[PBE] PtNiGeSi [P2_1/m]: closest atom–atom distance = 2.366 Å
[vdW-DF-cx] Sc3AlN4 [Pm-3m], neutral Sc vacancy, 32-atom cell (remark: doubtful: the moment doesn't fit the electron count, so bands are partly filled on this k-mesh): total spin magnetic moment of the cell = 0.829 μ_B, maximum spin magnetic moment on a single atom = 0.117 μ_B
[PET-OMAD-S+D3(BJ) (machine-learned potential)] corundum-type indium sulphide (0001), t_film = 5.9 Å: γ_surf = 0.60 J m-2
[PBEsol] rock-salt InN [Fm-3m], (110) surface, 9.8 Å film: mean NN distance = 2.246 Å, film thickness measured between the outermost atomic centers = 8.150 Å, closest atom–atom distance = 2.192 Å
[rev-vdW-DF2] boron phosphide [P6_3/mmc], atomically thin sheet, 2 monolayers: IP = 5.37 eV
[PBEsol] Sc4Ir7Si6 [Im-3m], Hf substituting for Sc, 1 in 8: substitution energy E_sub = 0.10 eV
[PBEsol] Ti2Pt2GeSi [R3m], (11-20) surface, 6.2 Å film: work function φ = 4.33 eV
[PET-OMat-S (machine-learned potential)] W2Mo2Se3Te5 [P3m1], neutral Te vacancy (site 5 of 5), 36-atom cell, from the pure elements (remark: doubtful: it includes the strain energy of another functional's geometry): ΔE_f = 2.28 eV
[PBE] rocksalt cadmium selenide: average volume per atom = 23.7 Å3/atom; vs measured: CdSe (P63mc): volume 28.05 Å³/atom (diffraction)
[MACE-MPA-0 (machine-learned potential)] GeSi2C2Sn [P3m1]: ΔH_f = 0.42 eV/atom
[PBE] YScAlN3 [Pmmm]: ΔH_f = -1.40 eV/atom
[PBEsol+D3] InAl2P2As [P3m1]: effective mass of electrons = 0.34 mₑ